Simulation summary

r²SCAN+U run on CuAg₂F₅ [Pbam, orthorhombic] finished: calculated band gap = 0.00 eV
HSE06 run on CrCu₂SiS₄ [I4̄2m, tetragonal] finished: calculated band gap = 1.48 eV
HSE06 run on BiICl2 [C2/m] finished: calculated band gap = 3.35 eV
HSE06 run on PtMnPbO₆ [P3̄1c, trigonal] finished: calculated band gap = 1.07 eV
HSE06 run on Hf₂AgS₄ [Fd3̄m, cubic] finished: calculated band gap = 0.00 eV
r²SCAN+rVV10 run on SnY₂As [Cmcm, orthorhombic] finished: calculated band gap = 0.00 eV
HSE06 run on Ti₂K₂Se₅ [C2/c, monoclinic] finished: calculated band gap = 1.71 eV
HSE06 run on CeCr2IO8 [Cmmm] finished: calculated band gap = 0.00 eV
HSE06 run on Sr3Co3O8 [Cm] finished: calculated band gap = 0.86 eV
r2SCAN run on ordered Ba₀.₁₈₇₅Sr₀.₈₁₂₅ [Amm2, orthorhombic] finished: calculated band gap = 0.00 eV
HSE06 run on Bi2Sb3 [Cm] finished: calculated band gap = 0.00 eV
HSE06 run on VCe₂K₃Se₆ [C2/m, monoclinic] finished: calculated band gap = 1.84 eV
r2SCAN run on PdLa₄Ge₂ [I4̄2d, tetragonal] finished: calculated band gap = 0.00 eV
r²SCAN+rVV10 run on NpAcCs₂Se₄ [P2/m, monoclinic] finished: calculated band gap = 0.87 eV
HSE06 run on BaGe₂F₆ [C2/c, monoclinic] finished: calculated band gap = 5.36 eV
HSE06 run on Fe₆OF₁₁ [Amm2, orthorhombic] finished: calculated band gap = 1.03 eV
HSE06 run on Rb4NaPu3O8 [R-3m] finished: calculated band gap = 0.57 eV
HSE06 run on ZrHfO [P3m1, trigonal] finished: calculated band gap = 0.00 eV
r²SCAN+rVV10 run on Li2SeCl6 [R-3] finished: calculated band gap = 3.21 eV
HSE06 run on TiGeSe₄ [Cmc2₁, orthorhombic] finished: calculated band gap = 0.94 eV
HSE06 run on K5Np3O12 [P-62m] finished: calculated band gap = 0.00 eV
HSE06 run on Pd₂ScSb [Fm3̄m, cubic] finished: calculated band gap = 0.00 eV
HSE06 run on CrGeTe4 [Imma] finished: calculated band gap = 0.00 eV
HSE06 run on hexagonal cesium cadmium bromide finished: calculated band gap = 4.12 eV; vs experiment: optical gap = 4.1 eV (experimental value quoted from earlier work)